formula, symmetry, system, method, remark, result, experiment
monoclinic CoPdSi₂, "P2₁, monoclinic", +0.5% biaxial strain in the (001) plane, PBE, -, distance from Pd to its farthest first-shell neighbor 2.885 Å; lattice strain perpendicular to the (001) planes -0.637 %, -
tetragonal Mg₃MnTe₄, "P-4m2, tetragonal", -, PBE, -, volume per atom 33.6 Å3/atom, -
monoclinic yttrium niobate (YNbO₄), "P2/c, monoclinic", started as Pc, HSE06@PBE, -, calculated band gap 5.39 eV, "YNbO4 (C2/c): band gap = 4.1 eV (powder, absorption edge and luminescence excitation)"
OII-hafnium oxide, -, -1.5% biaxial strain in the (100) plane, r2SCAN, -, volume per atom 9.6 Å3/atom, unstrained HfO2 (P21/c): volume = 11.53 Å³/atom (diffraction)
monoclinic titanium orthosilicate (TiSiO₄), "P2, monoclinic", +1.5% shear strain between [100] and [001], MACE-MPA-0 (machine-learned potential), -, elastic strain energy 0.286 meV/atom; shear stress component 0.381 GPa, -
Mo3Fe3Ge2, Pmmm, -3% uniaxial strain along [100], PBE, -, unit-cell parameter a 3.239 Å; b-axis length 4.122 Å; c 8.265 Å; calculated density 9.038 g/cm^3; average nearest-neighbor distance 2.598 Å; d_min(Mo–first shell) 2.582 Å, -
PbSi5C2Ge4, Cm, -, rSCAN, -, mean density of states in a window of roughly ±0.4 eV centred on E_F 0.049 states/eV per atom, -
monoclinic Ge₂Ir₃Ni₅Si₆, "Pm, monoclinic", -, PBE, -, E_form -0.50 eV atom⁻¹, -
orthorhombic perovskite barium titanate, -, +1.2% biaxial strain in the (001) plane, rigid-ion Morse (force field), doubtful, elastic strain energy 3.915 meV/atom; average in-plane stress (σ_xx + σ_yy)/2 (tensile > 0) 3.990 GPa, -
rhombohedral Ni₄Ta₃, "R-3, rhombohedral", -, PET-OMat-S (machine-learned potential), -, shear modulus (VRH average) 51.55 GPa; VRH Young's modulus 142.9 GPa; elastic constant C11 275.1 GPa; elastic constant C12 199.8 GPa; elastic constant C13 152.9 GPa; elastic constant C33 325.4 GPa, -
indium antimonide-I, -, at 2 GPa, PBE, -, unit-cell parameter a 6.534 Å; calculated density 5.633 g/cm^3; average nearest-neighbor distance 2.829 Å; d_min(In–first shell) 2.829 Å; distance from In to its farthest first-shell neighbor 2.829 Å; volume change -4.722 %, "InSb (F-43m) at ambient pressure: a = 6.474 Å; InSb (cubic -43m, F-43m) at ambient pressure: density = 5770 kg/m³"
trigonal C₃Ge₂NbSi₄, "P3m1, trigonal", -, PBEsol, -, calculated density 4.681 g/cm^3; average nearest-neighbor distance 2.084 Å; unit-cell parameter a 3.028 Å; c 17.27 Å; Nb-site bond distance averaged over the first neighbor shell 2.103 Å, -
orthorhombic Cd₂Ge₂S₃Te, "Pmmm, orthorhombic", -, PBEsol, -, volume per atom 21.3 Å3/atom, -
zeta phase FeZn₁₃, -, +4.5% shear strain between [100] and [010], PBEsol, -, mean density of states in a window of roughly ±0.4 eV centred on E_F 0.299 states/eV per atom; elastic strain energy 5.791 meV/atom; shear stress component 2.958 GPa, -
CoNi2Pd, I-4m2, -, PET-OMat-S (machine-learned potential), -, volume per atom 12.0 Å3/atom, -
CaMg2Sb2, P-3m1, +1.2% uniaxial strain along [1-100], PBE+D3, doubtful: the cell isn't fully relaxed, direction-averaged hole mass m_h (harmonic mean) 0.192 m_e; elastic strain energy 0.181 meV/atom; axial stress under uniaxial loading (tensile positive) 0.987 GPa, -
orthorhombic Cd₂MnO₄, "Fmmm, orthorhombic", at 5 GPa, MACE-MPA-0 (machine-learned potential), -, volume per atom 11.6 Å3/atom, -
AgS3, Im-3m, -, PET-OMat-S (machine-learned potential), -, incompressibility 64 GPa, -
orthorhombic lithium arsenate (Li₃AsO₄), "Pmn2₁, orthorhombic", +2.4% uniaxial strain along [001], optB88-vdW, -, electron effective mass m* 0.62 m_e, -
orthorhombic Cu₂NiSn, "Amm2, orthorhombic", -1.2% uniaxial strain along [010], SevenNet-0 (machine-learned potential), -, elastic strain energy 0.486 meV/atom; axial stress under uniaxial loading (tensile positive) -0.946 GPa, -
orthorhombic AsCs₂INi, "Ima2, orthorhombic", -, PBE, -, mean density of states in a window of roughly ±0.2 eV centred on E_F 0.602 states/eV per atom, -
hexagonal mercury sulfide (HgS), "P6₃mc, hexagonal", -, r2SCAN, -, min. optical phonon freq. at Γ (imag. as negative) 20.88 cm⁻¹, -
B3P2As, I-4m2, -1% uniaxial strain along [100], GFN1-xTB (tight binding), -, calculated band gap 1.72 eV, -
CdO, P42/mnm, -, r2SCAN, -, elastic constant C33 164.5 GPa; elastic constant C44 15.08 GPa; Poisson's ratio (Hill) 0.436, -